First-principles data

lithium indium iodide LiInI4 [#164]; LDA; volume per atom 30.9 A^3/atom [measured: LiInI4 (P21/c): volume = 40.04 Å³/atom (diffraction)]
CNTiV [#160]; PBE; volume per atom 9.4 A^3/atom
c-In2O3; MACE-MPA-0 (machine-learned potential); volume per atom 13.7 A^3/atom [measured: volume = 12.94 Å³/atom (diffraction)]
MgZnO2 [Pmn21], +1% biaxial strain in the (001) plane; PBEsol; volume per atom 12.4 A^3/atom
beta-As2Mg3; r2SCAN; volume per atom 21.1 A^3/atom [measured: As2Mg3 (Pn-3m): volume = 22.70 Å³/atom (diffraction)]
ordered Ga0.4Al0.6As [#119], +1.6% biaxial strain in the (001) plane; CHGNet 0.3.0 (machine-learned potential); volume per atom 23.6 A^3/atom
Cs2SnBr2I4 [Imm2], -0.8% uniaxial strain along [001]; PBE; volume per atom 45.9 A^3/atom
tetragonal O3PbTi, +1.6% uniaxial strain along [110]; AM05 (remark: doubtful: it relaxed to a cell whose proportions differ from the given one's by over 8%); volume per atom 13.1 A^3/atom [measured: unstrained O3PbTi (P4mm): volume = 12.67 Å³/atom (158 K, diffraction)]
ZnHgSSe [R3m]; Stillinger-Weber (force field); volume per atom 24.0 A^3/atom
β-quartz O2Si; PET-MAD-S 1.6 (machine-learned potential); volume per atom 13.7 A^3/atom [measured: volume = 13.23 Å³/atom (diffraction)]
silver copper oxide AgCu7O4 [#12], +1.5% biaxial strain in the (001) plane; PBE; volume per atom 13.9 A^3/atom
ReS2Se2W [#160]; optB88-vdW; volume per atom 19.6 A^3/atom
Br6Gd4S3 [#15]; PBE+U; volume per atom 27.3 A^3/atom
rhombohedral BiFeO3 [#161], at 4.5 GPa; PBE; volume per atom 12.3 A^3/atom [measured: BiFeO3 (R3c) at ambient pressure: volume = 12.47 Å³/atom (295 K, diffraction)]
ordered MoSe0.5Te1.5 [#156], at 2 GPa; rev-vdW-DF2; volume per atom 23.0 A^3/atom
Si2P2O [Cmc21]; SevenNet-l3i5 (machine-learned potential); volume per atom 18.2 A^3/atom
rutile HfO2; PET-MAD-S 1.6 (machine-learned potential); volume per atom 12.5 A^3/atom [measured: HfO2 (P21/c): volume = 11.53 Å³/atom (diffraction)]
AsNPb3 [#62]; PET-OMat-S (machine-learned potential) (remark: doubtful: it relaxed to a cell whose proportions differ from the given one's by over 8%); volume per atom 25.0 A^3/atom
In2Ga2P3As [Pmm2]; PBEsol; volume per atom 23.3 A^3/atom
europium zinc telluride EuZnTe2 [#166]; PBE; volume per atom 29.8 A^3/atom
AuAg3In [R3m], +0.75% biaxial strain in the (0001) plane; PBEsol; volume per atom 18.0 A^3/atom
ordered In0.375Ga0.625As [#6]; PBEsol; volume per atom 24.7 A^3/atom
HfTi2MoN4 [P3m1], at 4.5 GPa; PET-MAD-S 1.6 (machine-learned potential); volume per atom 9.9 A^3/atom
lanthanum niobium oxide LaNbO4 [#65]; PBEsol; volume per atom 14.5 A^3/atom [measured: LaNbO4 (C2/c): volume = 13.85 Å³/atom (diffraction)]